Simulation summary

Task: estimate the DFT (r2SCAN) result for rhombohedral SnGe₃S₂Se₂ in R3m (-1.5% biaxial strain parallel to (0001), zero out-of-plane strain) (remark: doubtful: it relaxed to a cell whose proportions differ from the given one's by over 8%; without LO-TO splitting).
Answer: highest phonon wavenumber at q = 0 (without LO–TO splitting) 280 cm⁻¹

Task: estimate the SevenNet-0 (machine-learned potential) result for cubic ordered Mg₀.₇₅Cd₀.₂₅ in Fm3̄m (cell parameters taken from Mg₃Nd) (remark: without LO-TO splitting).
Answer: highest phonon wavenumber at q = 0 (without LO–TO splitting) 158 cm⁻¹

Task: estimate the PET-OMAD-S+D3(BJ) (machine-learned potential) result for Ba2CaH6 in Fm-3m (remark: without LO-TO splitting).
Answer: highest phonon wavenumber at q = 0 (without LO–TO splitting) 1232 cm⁻¹

Task: estimate the PET-OMAD-S+D3(BJ) (machine-learned potential) result for orthorhombic Ca₂CdSbBi in Cmc2₁ (remark: without LO-TO splitting).
Answer: highest phonon wavenumber at q = 0 (without LO–TO splitting) 245 cm⁻¹

Task: estimate the DFT (PBEsol) result for trigonal Ga₄NP₂Sb in P3m1 (uniaxial strain ∥ [11̄00]: +1%) (remark: without LO-TO splitting).
Answer: highest phonon wavenumber at q = 0 (without LO–TO splitting) 588 cm⁻¹

Q: What does DFT (PBEsol) give for orthorhombic MgHg₃Se₃Te in Pmm2 (remark: without LO-TO splitting)?
A: The highest phonon wavenumber at q = 0 (without LO–TO splitting) is 273 cm⁻¹.

Experiment gives unstrained InAs (F-43m) a highest zone-centre phonon of 216.3 cm⁻¹ (Raman line scan).
Q: What does DFT (PBEsol) give for rock-salt InAs in Fm-3m (-2% biaxial strain in the (001) plane) (remark: without LO-TO splitting)?
A: The highest phonon wavenumber at q = 0 (without LO–TO splitting) is 151 cm⁻¹.

Q: What does DFT (PBEsol) give for orthorhombic CoNiAgIr in Pmm2 (remark: without LO-TO splitting)?
A: The highest phonon wavenumber at q = 0 (without LO–TO splitting) is 259 cm⁻¹.

Q: What does MACE-MPA-0 (machine-learned potential) give for trigonal Hf₂CoPtGe₂ in P3m1 (remark: without LO-TO splitting)?
A: The highest phonon wavenumber at q = 0 (without LO–TO splitting) is 221 cm⁻¹.

Q: What does CHGNet 0.3.0 (machine-learned potential) give for monoclinic ordered LaAl₀.₂₅Ga₀.₇₅ in Cm (ε_biax = -1% in the (001) plane) (remark: doubtful: it relaxed to a cell whose proportions differ from the given one's by over 8%; without LO-TO splitting)?
A: The highest phonon wavenumber at q = 0 (without LO–TO splitting) is 186 cm⁻¹.

Task: estimate the MEAM (force field) result for orthorhombic MnNi₅ in Cmmm (+1.12% [100]/[010] shear strain) (remark: without LO-TO splitting).
Answer: highest phonon wavenumber at q = 0 (without LO–TO splitting) 317 cm⁻¹

Task: estimate the PET-MAD-S 1.6 (machine-learned potential) result for CdZn3Se2Te2 in Pm (-3.6% biaxial strain in the (010) plane) (remark: without LO-TO splitting).
Answer: highest phonon wavenumber at q = 0 (without LO–TO splitting) 228 cm⁻¹

Q: What does DFT (PBEsol) give for rhombohedral Zr₃N₂ in R3̄m (pressurized to 1.5 GPa) (remark: without LO-TO splitting)?
A: The highest phonon wavenumber at q = 0 (without LO–TO splitting) is 498 cm⁻¹.

When MoO3 (alpha, orthorhombic layered, Pnma) is measured, the highest zone-centre phonon is 992 cm⁻¹ (300 K, micro-Raman).
Q: What does rVV10 give for MoO3-II in P21/m (remark: without LO-TO splitting)?
A: The highest phonon wavenumber at q = 0 (without LO–TO splitting) is 994 cm⁻¹.

In the lab, In0.5Ga0.5P (alloy, F-43m) shows a highest zone-centre phonon of 372 cm⁻¹ (infrared transmission).
Task: estimate the DFT (PBEsol) result for monoclinic ordered In₀.₅Ga₀.₅P in Cm (remark: without LO-TO splitting).
Answer: highest phonon wavenumber at q = 0 (without LO–TO splitting) 352 cm⁻¹

Q: What does DFT (r2SCAN) give for Rb4BiAsSb4 in Fmm2 (remark: without LO-TO splitting)?
A: The highest phonon wavenumber at q = 0 (without LO–TO splitting) is 229 cm⁻¹.